In experiments on YNaCs2Cl6 (Fm-3m), the volume is 30.97 Å³/atom (diffraction). According to r2SCAN meta-GGA, double perovskite YNaCs2Cl6 has a volume per atom of 30.9 Å³ per atom.
In experiments on GeO2 (P42/mnm), the volume is 9.26 Å³/atom (diffraction). According to rigid-ion Morse (force field), GeO2 (I4_1/amd) has a volume per atom of 10.2 Å³ per atom.
At the DFT-LDA level, InNaO2 (R-3m) shows a volume per atom of 12.0 Å³ per atom.
Experiment gives unstrained Ta (Im-3m) a volume of 18.01 Å³/atom (diffraction). According to EAM (force field), Ta (Im-3m) (+1.5% biaxial strain in the (001) plane) has a volume per atom of 18.3 Å³ per atom.
Experiment gives unstrained ZnO (P63mc) a volume of 11.90 Å³/atom (293 K, diffraction). According to RPBE, wurtzite ZnO (-1% (0001) biaxial strain) has a volume per atom of 12.5 Å³ per atom.
At the GGA-PBEsol level, Al2CuRu (P4/mmm) shows a volume per atom of 13.0 Å³ per atom.
As measured, TaYO4 (P2/c) has a volume of 12.21 Å³/atom (diffraction). According to DFT-LDA, M'-TaYO4 has a volume per atom of 11.7 Å³ per atom.
At the GFN1-xTB (tight binding) level, ordered Si0.5Sn0.5 (Imm2) shows a volume per atom of 28.7 Å³ per atom.
In the lab, unstrained GaAs (F-43m) shows a volume of 22.59 Å³/atom (diffraction). According to r2SCAN meta-GGA, zinc-blende GaAs (F-43m) (-1.2% biaxial strain in the (001) plane) has a volume per atom of 22.6 Å³ per atom.
When BaF2 (Fm-3m) at ambient pressure is measured, the volume is 19.86 Å³/atom (diffraction). At the PBEsol+D3(BJ) level, cubic BaF2 (7.5 GPa) shows a volume per atom of 17.2 Å³ per atom.
In experiments on unstrained CdTe (F-43m), the volume is 34.01 Å³/atom (diffraction). At the GGA-PBE level, zinc-blende CdTe (F-43m) (uniaxially strained by +3% along [001]) shows a volume per atom of 36.6 Å³ per atom.
As measured, ScBO3 (R-3c) has a volume of 9.93 Å³/atom (diffraction). At the GGA-PBE level, calcite-type ScBO3 shows a volume per atom of 10.2 Å³ per atom.